Simulation summary

## orthorhombic CrMnV (Cmme), periodic 2/2 multilayer
r2SCAN results
electronic density of states near the Fermi level (within about 0.4 eV): 0.801 states/eV per atom

## A15 niobium-tin
PBEsol results
enthalpy of formation: -0.2 eV atom⁻¹
expt.: NbSn0.3333 (alloy, Pm-3n): formation enthalpy = -21.59 kJ/mol (298 K, Knudsen effusion mass spectrometry at high temperature)

## Ti6HfAl (P-6m2), 1 + 1 superlattice
vdW-DF3-opt1 results
remark: doubtful: it includes the strain energy of another functional's geometry
enthalpy of formation: -0.1 eV atom⁻¹

## tetragonal BMoW (P4/nbm), periodic 2/2 multilayer
HSE06 results
enthalpy of formation: -0.3 eV atom⁻¹

## trigonal CuNi (P-3m1), periodic 2/2 multilayer
vdW-DF results
electronic density of states near the Fermi level (within about 0.4 eV): 1.105 states/eV per atom
spin polarisation in the vicinity of the Fermi level: -37.18 %
max. atomic spin moment m_s: 0.378 μ_B

## orthorhombic Al4Ru6TiW (Pmmm), periodic 1/1 multilayer
PBEsol results
calculated VBM–CBM gap: 0.0 eV

## HfTiC (R-3m), 2 + 2 superlattice
PET-OMAD-S (machine-learned potential) results
mean atomic volume: 15 Å³/atom

## tetragonal AlCo4GeMn2 (P4/nmm), periodic 2/2 multilayer
PBEsol results
electronic density of states near the Fermi level (within about 0.4 eV): 0.495 states/eV per atom
spin polarisation in the vicinity of the Fermi level: 70.81 %
max. atomic spin moment m_s: 2.852 μ_B
E_MAE (easy axis > 0): 0.003 meV atom⁻¹
K_u: 0.047 MJ/m³
μ_orb of the most magnetic element: 0.015 μ_B